Simulation summary

CuPt-type In0.5Al0.5P, under 0.5 GPa; HSE06@PBE; computed minimum direct energy gap: 2.435 eV; vs experimental value: In0.5Al0.5P (zincblende random alloy, F-43m): smallest direct gap 2.6 eV (film, low-temperature optical absorption)
zinc-blende GaN (F-43m); TASK; computed minimum direct energy gap: 2.925 eV; vs experimental value: band gap 3.3 eV (zincblende, 0 K, direct)